DFT results

Q: What does DFT (PBE) give for ordered In$_{0.75}$Al$_{0.125}$Ga$_{0.125}$N in Pm, monoclinic?
A: The D$_{calc}$ is 6.322 g/cm^3, the average nearest-neighbour interatomic distance is 2.072 Å, the a is 6.962 Å, the lattice parameter b is 3.458 Å, the c-axis length is 10.39 Å and the conventional unit-cell parameter β is 109.5 deg.

Q: What does DFT (PBE) give for a 2D sheet of NbWS$_{4}$ in Cm, monoclinic (2 monolayers)?
A: The work function is 6.02 eV.

Task: estimate the WC result for Mg$_{3}$SnSe$_{4}$ in Pm-3m, cubic.
Answer: K$_{0}$ 62 GPa

Task: estimate the revPBE result for a 2D sheet of TiMoTe$_{3}$Se.
Answer: work function 4.62 eV

Task: estimate the PET-OMAD-S (machine-learned potential) result for ordered Ta$_{0.5}$Nb$_{0.5}$As$_{0.5}$P$_{0.5}$ in Imm2, orthorhombic.
Answer: lowest zone-center optical phonon frequency (negative if imaginary) 147.0 1/cm

When bulk GeS0.5Se0.5 (alloy, Pnma) is measured, the smallest direct gap is 1.38 eV (polarised absorption and photoreflectance).
Q: What does rVV10 give for a 2D sheet of ordered GeS$_{0.5}$Se$_{0.5}$ in P2$_{1}$/m, monoclinic (2 monolayers)?
A: The theoretical lowest direct bandgap is 1.391 eV.

Q: What does DFT (PBEsol) give for Na substituting for Ba in ordered BaHf$_{0.5}$Zr$_{0.5}$O$_{3}$ in P4/mmm, tetragonal (1/6 substitution)?
A: The substitution energy E$_{sub}$ is 4.85 eV.

Q: What does GFN1-xTB (tight binding) give for a neutral Ge vacancy (site 5 of 7) in Ge$_{7}$C in P-3m1, trigonal (48 atoms/cell)?
A: The N(E) within ~0.4 eV of E$_{F}$ is 0.224 states/eV per atom.